{"formula": "corundum-type indium(III) oxide", "sg": "No. 167", "case": "-2.4% biaxial strain parallel to (0001)", "experiment": "unstrained In2O3 (Ia-3): electron mass = 0.3 m_e (crystalline)", "xc": "GGA-PBEsol", "mean electron mass [electron masses]": 0.16}
{"formula": "orthorhombic ordered Si0.5Ge0.5O2", "sg": "No. 31", "xc": "PBE+U", "mean electron mass [electron masses]": 0.34}
{"formula": "Li2BaSrCl6", "sg": "P4/mmm", "xc": "GGA-PBEsol", "mean electron mass [electron masses]": 0.50}
{"formula": "tetragonal CdSn2ZnO4", "sg": "No. 107", "case": "cell parameters taken from MgSn2ZnO4", "xc": "PBE+D3", "mean electron mass [electron masses]": 0.49}
{"formula": "Hf3SnO8", "sg": "Pm-3m", "xc": "r2SCAN+rVV10", "mean electron mass [electron masses]": 0.32}
{"formula": "Y6AlN7", "sg": "C2/m", "xc": "r2SCAN+rVV10", "remark": "doubtful", "mean electron mass [electron masses]": 0.26}
{"formula": "CdTeMoO6", "sg": "P-421m", "xc": "rev-vdW-DF2", "mean electron mass [electron masses]": 1.55}
{"formula": "trigonal MgGa2H8", "sg": "No. 164", "xc": "rev-vdW-DF2", "mean electron mass [electron masses]": 0.48}
{"formula": "tetragonal CsScHf2O6", "sg": "No. 123", "xc": "GGA-PBE", "remark": "doubtful", "mean electron mass [electron masses]": 0.94}
{"formula": "rhombohedral LaBiCr2O6", "sg": "No. 146", "case": "pressurized to 5 GPa", "xc": "r²SCAN", "mean electron mass [electron masses]": 0.47}
{"formula": "orthorhombic W2MoO9", "sg": "No. 65", "case": "+2% [010] uniaxial strain", "xc": "GGA-PBE", "remark": "doubtful: the gap is so narrow that the bands may be inverted", "mean electron mass [electron masses]": 0.23}
{"formula": "monoclinic Cu2GaAlO4", "sg": "No. 10", "case": "pressurized to 7.5 GPa", "xc": "PBE+D3", "mean electron mass [electron masses]": 0.55}
{"formula": "wurtzite CdTe", "sg": "P63mc", "case": "-1% biaxial strain in the (0001) plane", "experiment": "unstrained CdTe (F-43m): electron mass = 0.096 m_e", "xc": "GGA-PBEsol", "mean electron mass [electron masses]": 0.06}
{"formula": "PbO", "case": "sheet, -2.4% uniaxial strain in its plane, at right angles to a shortest lattice vector", "xc": "GLLB-SC", "mean electron mass [electron masses]": 0.42}
{"formula": "Sr2HfSnO6", "sg": "C2/m", "case": "at 4.5 GPa", "xc": "GGA-PBE", "mean electron mass [electron masses]": 0.39}
{"formula": "rhombohedral GaB4N5", "sg": "No. 160", "xc": "r²SCAN", "mean electron mass [electron masses]": 0.49}
{"formula": "tetragonal ordered Ge0.2Si0.8C", "sg": "No. 82", "case": "-3% [110] uniaxial strain", "xc": "GGA-PBE", "mean electron mass [electron masses]": 0.31}
{"formula": "rhombohedral sodium tetrachloroindate", "sg": "No. 166", "case": "pressurized to 3 GPa", "xc": "GGA-PBEsol", "mean electron mass [electron masses]": 0.44}
{"formula": "cubic rubidium magnesium fluoride", "sg": "No. 221", "xc": "GGA-PBE", "mean electron mass [electron masses]": 0.47}
{"formula": "Li2ZrMoO6", "sg": "R3", "case": "+3% shear strain between [11-20] and [0001]", "xc": "GGA-PBE", "remark": "doubtful: the result may have an error that comes from the set-up or the analysis", "mean electron mass [electron masses]": 1.95}
{"formula": "SnSb2Te4", "case": "isolated sheet", "xc": "revPBE+D3", "mean electron mass [electron masses]": 0.11}
{"formula": "monoclinic ordered Sn0.625Ge0.375O", "sg": "No. 8", "xc": "r2SCAN+rVV10", "mean electron mass [electron masses]": 0.39}
{"formula": "high quartz (silicon dioxide)", "experiment": "SiO2 (amorphous): electron mass = 0.5 m_e (film, tunnelling effective mass, thermally grown thin oxide, Fowler-Nordheim tunnelling)", "xc": "GGA-PBE", "mean electron mass [electron masses]": 0.52}
{"formula": "tetragonal Li4BaSe2I2", "sg": "No. 123", "xc": "PBE+D3", "mean electron mass [electron masses]": 0.46}
{"formula": "orthorhombic CsRb5Au2Ge8", "sg": "No. 25", "case": "(001) biaxial strain, ε∥ = -2.4%, ε⊥ = 0", "xc": "GGA-PBEsol", "mean electron mass [electron masses]": 0.60}
{"formula": "RbZn2BO3H2", "sg": "R32", "xc": "SCAN", "mean electron mass [electron masses]": 0.69}
{"formula": "orthorhombic ordered Na2S0.5Se0.5", "sg": "No. 38", "case": "cell parameters taken from Ag4SSe", "xc": "GGA-PBE", "mean electron mass [electron masses]": 0.22}
{"formula": "thortveitite-type magnesium pyroarsenate", "xc": "GGA-PBEsol", "mean electron mass [electron masses]": 0.40}
{"formula": "monoclinic ordered W0.25Mo0.75O3", "sg": "No. 6", "case": "-0.75% [100] uniaxial strain", "xc": "rVV10", "mean electron mass [electron masses]": 0.87}
{"formula": "Ca4Se3Te", "sg": "Cm", "xc": "GGA-PBEsol", "mean electron mass [electron masses]": 0.30}
{"formula": "monoclinic ordered Si0.5Ge2.5N4", "sg": "No. 6", "case": "(001) biaxial strain, ε∥ = +2.4%, ε⊥ = 0", "xc": "GGA-PBEsol", "mean electron mass [electron masses]": 0.25}
{"formula": "CsCuCl3", "sg": "C2221", "case": "-1% biaxial strain in the (001) plane", "xc": "BLYP+D3", "remark": "doubtful: the gap is so narrow that the bands may be inverted", "mean electron mass [electron masses]": 2.93}